- Rh3ReAs4 (space group Pm): HSE06 volume 15 Å³/atom
- Co3CuAl4 (space group P2/m), +2.4% uniaxial strain along [001]: PET-OMat-S (machine-learned potential) volume 12 Å³/atom
- CoPd (space group P4/mmm): PET-OMat-S (machine-learned potential) volume 13 Å³/atom
- Ca2HfGeO6 (space group I4/m): r2SCAN volume 12 Å³/atom
- B11 TiAg, -0.8% uniaxial strain along [110]: PBEsol volume 17 Å³/atom [experimental value: unstrained TiAg (P4/mmm): volume = 17.17 Å³/atom (diffraction)]
- Pd7In (space group I4/mmm), -1.5% uniaxial strain along [001]: PBEsol volume 15 Å³/atom
- EuReNO2 (space group I4/mcm): PBE+U volume 13 Å³/atom
- V4Zr (space group I4/m): PBEsol volume 15 Å³/atom
- ordered Al0.6In0.4N (space group Immm): PBEsol volume 10 Å³/atom
- Ge7Si6C3 (space group R3m), at 12 GPa: r2SCAN volume 16 Å³/atom
- Ti3PtS8 (space group R-3m), +4.5% biaxial strain in the (0001) plane: r²SCAN+D3(BJ) volume 21 Å³/atom
- La3Hg2Sn4 (space group C2/m): r2SCAN volume 30 Å³/atom
- C18H12Br4 (space group P-1), at 8 GPa: HSE06+D3(BJ) volume 9 Å³/atom
- Li8Ga (space group I4/mmm): mBEEF volume 17 Å³/atom
- KBiZr2O6 (space group R3): BEEF-vdW volume 15 Å³/atom
- BaCd2 (space group Imma): HSE06 volume 33 Å³/atom